First-principles data

r2SCAN+rVV10 gives Sr$_{2}$ZnAsP [Cmc2$_{1}$] (300 K) a frequency below which heat is carried (50%) of 56 cm-1 and a frequency below which heat is carried (90%) of 160 cm-1.
r²SCAN gives ScPd [Pm$\bar{3}$m] a volume of 17.9 Å³/atom. In the lab, ScPd (Pm-3m) shows a volume of 17.69 Å³/atom (diffraction).